Calculations on SrCr4Se8 (R-3m) (FM) with r²SCAN yield a unit-cell edge length a of 7.154 Å, a cell length c of 22.27 Å, a ρ_calc of 4.679 g cm⁻³ and a mean nearest-neighbour (NN) spacing of 2.554 Å. Calculations on UBiTe (P4/nmm) (+3% biaxial strain in the (001) plane) with GGA-PBEsol yield a unit-cell edge length a of 4.474 Å, a cell length c of 8.798 Å, a ρ_calc of 10.84 g cm⁻³, a mean nearest-neighbour (NN) spacing of 3.126 Å, a minimum first-shell distance around Te of 3.107 Å and a largest Te–ligand distance in the first coordination shell of 3.229 Å. When unstrained UBiTe (ZrSiS type, P4/nmm) is measured, a = 4.434, c = 9.157 Å. With HSE06, we obtain for CaCuCl4 (I4/mcm) a unit-cell edge length a of 6.701 Å, a cell length c of 12.42 Å, a ρ_calc of 2.923 g cm⁻³ and a mean nearest-neighbour (NN) spacing of 2.392 Å. With r²SCAN+D3(BJ), we obtain for C8H7BrO2Ru (P-1) a unit-cell edge length a of 6.741 Å, a b-axis lattice constant of 7.476 Å, a cell length c of 9.597 Å, a ρ_calc of 2.331 g cm⁻³, a mean nearest-neighbour (NN) spacing of 1.232 Å and a minimum first-shell distance around H of 1.077 Å. Experiment gives it a = 6.108, b = 6.854, c = 11.658 Å (single crystal, 150 K, single-crystal X-ray diffraction, on the paper's own axes). Calculations on C18Br2F10N2S2 (P21/c) (P = 8 GPa) with HSE06+D3 yield a unit-cell edge length a of 9.354 Å, a b-axis lattice constant of 13.71 Å, a cell length c of 5.973 Å, a ρ_calc of 2.885 g cm⁻³, a mean nearest-neighbour (NN) spacing of 1.380 Å and a minimum first-shell distance around F of 1.318 Å. Calculations on PbIrF6 (R-3) with r²SCAN yield a unit-cell edge length a of 5.299 Å, a cell length c of 15.42 Å, a ρ_calc of 6.819 g cm⁻³ and a mean nearest-neighbour (NN) spacing of 2.018 Å. With HSE06+D3, we obtain for carbon dioxide (P42/mnm) (P = 4 GPa) a unit-cell edge length a of 3.974 Å, a cell length c of 4.489 Å, a ρ_calc of 2.062 g cm⁻³, a mean nearest-neighbour (NN) spacing of 1.160 Å, a minimum first-shell distance around O of 1.160 Å and a largest O–ligand distance in the first coordination shell of 1.160 Å. In experiments on CO2 (solid, Pa-3) at ambient pressure, the density is 1.565 g/cm³ (193 K). Calculations on β-oxygen with r²SCAN+D3(BJ) (remark: doubtful) yield a unit-cell edge length a of 5.346 Å and a cell length c of 4.213 Å. Measurements on it find a = 3.307, c = 11.256 Å (β, rhombohedral, 28 K, hexagonal axes).